First-principles data

Q: What does PBE give for Li4CaB2O6 in Pnnm (+3% biaxial strain in the (100) plane)?
A: The electron band mass is 0.61 m0.

Task: estimate the SCAN result for trigonal In4Ga4P3As5 in No. 156 (remark: doubtful: it includes the strain energy of another functional's geometry).
Answer: formation energy from the elements -0.3 eV/atom

Task: estimate the GLLB-SC result for a sheet of Bi2BrICl4 (+1% biaxial strain in its plane).
Answer: hole conductivity effective mass (directional harmonic mean) 3.931 m0

Task: estimate the WC result for L10 PtFe (remark: not the ground state).
Answer: DOS within ~0.4 eV of EF 1.054 states/eV per atom and largest single-site spin moment (m_max) 2.837 Bohr magnetons
Measurements on it find an ordered moment of 2.8 μB (for Fe, by neutron diffraction, on a bulk sample).

Task: estimate the rev-vdW-DF2 result for 2H-WS2.
Answer: bulk modulus B0 60 GPa
In experiments on it, the bulk modulus is 61 GPa.

Task: estimate the PBEsol result for ZnSnN2 in R-3m.
Answer: formation energy from the elements 0.2 eV/atom

Q: What does PBE+U give for tetragonal Na2MnV2O7 in No. 113?
A: The largest single-site spin moment (m_max) is 4.550 Bohr magnetons.

Task: estimate the PBE result for rhombohedral AgNO3 in No. 167 (with the lattice vectors of NaNO3) (remark: doubtful).
Answer: electron band mass 2.98 m0

Q: What does WC give for cubic perovskite SrSnO3 (4 GPa) (remark: doubtful)?
A: The hole conductivity effective mass (directional harmonic mean) is 0.985 m0.

Task: estimate the LDA result for SnZnSSe in P3m1.
Answer: volume 26 A^3/atom

Task: estimate the PBEsol result for HfMoN2 in P-6 (+1% uniaxial strain along [0001]).
Answer: calculated electronic band gap 0.0 eV

Task: estimate the PBE result for ZrNb2C3 in P-3m1.
Answer: DOS within ~0.2 eV of EF 0.307 states/eV per atom

Task: estimate the HSE06@PBE result for trigonal ordered Cd0.5Zn0.5Te in No. 156 (-3% [11-20] uniaxial strain).
Answer: calculated minimum vertical band gap 1.251 eV

Task: estimate the GFN1-xTB (tight binding) result for NbWS3Se in P3m1 (-2.4% biaxial strain in the (0001) plane).
Answer: DOS within ~0.2 eV of EF 0.741 states/eV per atom, energy relative to the unstrained structure 11.32 meV atom⁻¹ and half-trace of the in-plane stress tensor (compression negative) -4.771 GPa

Task: estimate the LDA result for a sheet of SnPtS4 (+1% biaxial strain in its plane).
Answer: ionization energy 6.4 eV

Q: What does PBEsol give for Cu4ClI3 in Cm (+1.8% shear strain between [001] and [010])?
A: The average nearest-neighbor distance ⟨dNN⟩ is 2.444 Å, the min. Cl–1NN distance is 2.329 Å and the maximum distance from Cl to its first-shell neighbors is 2.418 Å.

Q: What does non-SCC DFTB+LJ (tight binding) give for BN in P-6m2?
A: The calculated minimum vertical band gap is 3.947 eV.
In the lab, BN (hexagonal (h-BN), P63/mmc) shows a smallest direct gap of 6.4 eV (film, 300 K, photocurrent spectroscopy).

Q: What does PBEsol give for orthorhombic Ba3SrTi2O8 in No. 38 (with the lattice vectors of Ba3SrZr2O8)?
A: The hole conductivity effective mass (directional harmonic mean) is 2.051 m0.

Task: estimate the LDA+U result for alpha-FeSO4 (+1.2% [100] uniaxial strain).
Answer: magnetic moment 0.7 μ_B/atom

Task: estimate the PBE result for orthorhombic Sr2Hf2SiCl5 in No. 71 (remark: doubtful).
Answer: DOS within ~0.2 eV of EF 0.237 states/eV per atom

Task: estimate the MACE-MPA-0 (machine-learned potential) result for Li2ZrMoO6 in R3.
Answer: bulk modulus B0 99 GPa

Q: What does PET-OMAD-S+D3(BJ) (machine-learned potential) give for Sb2Te3 in R-3m (at 8 GPa)?
A: The volume is 26 A^3/atom.
When Sb2Te3 (R-3m) at ambient pressure is measured, the volume is 31.24 Å³/atom (diffraction).

Task: estimate the PBEsol+D3 result for rhombohedral ZnSnO3 in No. 155 ((0001) plane strained biaxially by +2%).
Answer: volume 12 A^3/atom

Task: estimate the PBE result for trigonal Na2LiClBr2 in No. 156 ((0001) plane strained biaxially by -1%).
Answer: energy relative to the unstrained structure 0.700 meV atom⁻¹ and half-trace of the in-plane stress tensor (compression negative) -0.442 GPa